We ran GGA-PBEsol on manganese(II) telluride in I4̄m2 and found that its largest atomic spin magnetic moment is 3.908 μB. Experimentally, MnTe (P63/mmc) has an ordered moment of 4.62 μB (for Mn, at 2 K, by neutron diffraction, on a single crystal).
When GeTiO4 in Cmmm (on the lattice of GeSiO4) is calculated with CAM-B3LYP, the calculated band gap is 6.5 eV.
We ran r²SCAN on ordered Zr₀.₅Ti₀.₅ZnSi₂ in P4mm (with the lattice vectors of ZrTiCu₂Si₄) and found that its calculated band gap is 0.0 eV.
When Y3Ir2CuAl3 in P-62m is calculated with HISS, the DOS within ~0.2 eV of E_F is 0.413 states/eV per atom.
When Ni3IrCo4 in C222 is calculated with GGA-PBEsol (remark: doubtful: it relaxed to a cell whose proportions differ from the given one's by over 8%), the DOS within ~0.4 eV of E_F is 1.268 states/eV per atom, the spin polarisation of the electronic states near the Fermi level is -42.00 %, the Hill shear modulus is 122.8 GPa, the Young's modulus (Voigt–Reuss–Hill average) is 315.3 GPa, the highest zone-center phonon frequency of the computed cell is 281.2 cm-1 and the largest atomic spin magnetic moment is 1.769 μB.
When YAgSeS in P3m1 (biaxially strained by -0.5% in the (0001) plane) is calculated with r²SCAN, the cell length a is 4.083 Å, the c lattice constant is 20.50 Å, the theoretical density is 5.181 g/cm3, the ⟨d_NN⟩ is 2.631 Å, the shortest Se nearest-neighbour distance is 2.564 Å and the first-shell Se bond distance (max.) is 2.897 Å.
We ran r²SCAN on Sc2Mn2Ni3Rh in Fmmm and found that its volume per atom is 14 Å^3/atom.
We ran r2SCAN+SOC on CsCl-type ScZn and found that its volume per atom is 18 Å^3/atom. As measured, it has a volume of 18.80 Å³/atom (diffraction).
We ran r²SCAN on LaRu₂GeAs in I4mm and found that its intrinsic resistivity at 300 K is 27 μΩ-cm.
When YBaCuFeO₅ in P4mm (ε_[001] = +2%, uniaxial) is calculated with DFT-LDA (remark: not the ground state), the total magnetic moment per atom is 0.5 Bohr magnetons per atom.
When CuGaC4PN3 in R3m is calculated with r²SCAN, the highest zone-center phonon frequency of the computed cell is 2284 cm-1.
We ran HSEsol on Mg₃La₃AlGa₂Si₃ in C2 and found that its volume per atom is 23 Å^3/atom.